Computed values

In the lab, LaB3O6 (C2/c) shows a volume of 10.53 Å³/atom (diffraction). HSE06 predicts that LaB₃O₆ (lanthanum metaborate) (Cc) has a cell volume per atom of 8.7 Å3/atom.

Experimentally, FeInO3 (P63/mmc) has a volume of 11.67 Å³/atom (296 K, diffraction). r²SCAN predicts that LiNbO3-type FeInO₃ (R3c) has a cell volume per atom of 11.3 Å3/atom.

r2SCAN+U predicts that Na3CoGeO5 (P21) has a cell volume per atom of 13.7 Å3/atom.

PBE predicts that KCeHg4 (F-43m) has a cell volume per atom of 28.1 Å3/atom.

r2SCAN+rVV10 gives PdSnTe (P2₁3) a cell volume per atom of 23.3 Å3/atom.

PBE predicts that Cs₂RbLaF₆ (Fm3̄m) has a cell volume per atom of 25.7 Å3/atom.

PBE gives TiNbVMo (F4̄3m) a cell volume per atom of 16.1 Å3/atom.

r²SCAN gives Rb₂ThBr₆ (I4/m) a cell volume per atom of 38.8 Å3/atom.